Computed values

When a neutral Sb interstitial in B3P2Sb [P3m1] (24-atom cell, from the pure elements) is calculated with rSCAN (remark: doubtful: it includes the strain energy of another functional's geometry), the defect formation energy is 7.71 eV.

We ran r2SCAN on the (11-20) face of trigonal Sn3Se2Te [P-3m1] (4.4 Å film) and found that its ionization energy is 4.91 eV.

When an Al-on-Sn substitution in tetragonal SnSe [I4/mmm] (under +0.75% of biaxial strain in the (001) plane, 12.5% Al) is calculated with rev-vdW-DF2, the lattice constant a is 4.293 Å, the lattice constant c is 5.947 Å, the mean distance from the doped site to its 6 nearest neighbours is 2.885 Å and the change in volume per atom is -1.204 %.

When the (001) face of cubic Ni [Fm-3m] (10.4 Å film) is calculated with PBEsol (remark: doubtful), the net moment is 0.67 μB/atom.

When a neutral Si vacancy in monoclinic GeSiO4 [P2/c] (24-atom cell) is calculated with r2SCAN, the net spin moment of the cell is 4 μB and the largest spin moment on one atom is 0.567 μB.

When triclinic ZnCd5W2N8 [P1] is calculated with r2SCAN, the volume is 14.9 Å³/atom.

We ran HSE06@PBE on the (110) surface of Cs2SnBr2I4 [Imm2] (6.9 Å film) and found that its ionization energy is 6.46 eV.

We ran r2SCAN+D3(BJ) on a sheet of rhombohedral Bi2Se3 [R-3m] (3 layers) and found that its ionization energy is 5.79 eV.

We ran revPBE+D3 on cubic Al3BP4 [P-43m] and found that its volume is 18.1 Å³/atom.

We ran rigid-ion Morse (force field) on ilmenite-type ZnSnO3 [R-3] and found that its volume is 11.2 Å³/atom.

We ran PET-MAD-S 1.6 (machine-learned potential) on a neutral As vacancy (site 3 of 5) in monoclinic Al6PAs5 [Cm] (24-atom cell, from the pure elements) and found that its defect formation energy is 4.12 eV.

We ran HSE06+D3(BJ) on the (110) face of alpha-CuInSe2 (8.3 Å film) (remark: doubtful: differences from other cells or methods may come from unequal k-meshes, smearings or other settings) and found that its electron affinity is 4.22 eV. Experiment gives CuInSe2 (chalcopyrite, I-42d) an electron affinity of 4.7 eV.

We ran PET-OMat-S (machine-learned potential) on Ir3Co8Ni3 [P3m1] and found that its shear modulus (Hill average) is 103.5 GPa, its Young's modulus (Hill average) is 265.2 GPa, its elastic constant C11 is 369.7 GPa, its elastic constant C12 is 143.2 GPa, its elastic constant C13 is 109.0 GPa and its elastic constant C33 is 356.1 GPa.

We ran PBEsol on cubic Li3Ag [Fm-3m] and found that its lattice constant a is 6.398 Å, its density is 3.264 g/cm³, its mean distance to the nearest neighbour is 2.770 Å and its shortest distance between two atoms is 2.770 Å. Experiment gives it a = 6.515 Å (X-ray powder diffraction).

When AlB2-type HfB2 [P6/mmm] is calculated with PBE, the density of states within about 0.4 eV of the Fermi level is 0.090 states/eV per atom, the Drude plasma energy (mean over directions) is 4.708 eV, the Drude plasma energy (in the basal plane) is 4.770 eV, the Drude plasma energy (along c) is 4.581 eV, the resistivity times mean free path, ρλ (mean over directions) is 21.59 10⁻¹⁶ Ω m² and the resistivity times mean free path, ρλ (in the basal plane) is 21.09 10⁻¹⁶ Ω m².

We ran PBE on the (11-20) face of trigonal Zn4SSe2Te [P3m1] (10.2 Å film) and found that its ionization energy is 5.37 eV.